Computed values

anti-ThCr2Si2-type Er2BiO2 [I4/mmm] by PBEsol -> net spin moment 1.13 μB per atom
La2TiNbGe2 [P-4m2] by r2SCAN+D3(BJ) -> mean atomic volume 23.1 A^3/atom
Mg2LaZnP3 [P63/mmc] by HSE06 -> formation enthalpy -0.97 eV atom⁻¹
PtS2 [R-3m], (0001)-plane biaxial strain: -3.6% by r2SCAN+D3(BJ) -> E_strained − E_unstrained 35.97 meV/atom, mean biaxial stress (tension positive) -8.361 GPa
2H-SnS2 [P-3m1] by HSE06+D3(BJ) -> mean atomic volume 21.8 A^3/atom
Na3AuO [Pm-3m], (001)-plane biaxial strain: +2% by PBEsol -> mean atomic volume 19.5 A^3/atom
Lu2S3 [R-3] by PBEsol (remark: without LO-TO splitting) -> highest-frequency Γ mode without LO–TO splitting 343 cm-1; vs lab value: Lu2S3 (R-3c): highest zone-centre phonon = 312 cm⁻¹ (doped, highest Raman peak)
WCo [P4/mmm] by LAK -> mean atomic volume 13.2 A^3/atom
FrKF2 [R-3m] by PET-MAD-S 1.6 (machine-learned potential) -> mean atomic volume 24.5 A^3/atom
InB4NP4 [R3m] by PET-MAD-S 1.6 (machine-learned potential) -> bulk modulus B_0 154 GPa
Hf8Al3Pb [P422] by r2SCAN -> mass density 11.36 g cm⁻³, ⟨d_NN⟩ 2.799 Å, lattice parameter a 6.836 Å, c lattice constant 5.368 Å, average distance between Pb and its 10 nearest neighbours 2.933 Å, average distance between Al and its 10 nearest neighbours 2.859 Å
ZnGeO3 ilmenite by evGW0@r2SCAN -> computed direct band gap 5.286 eV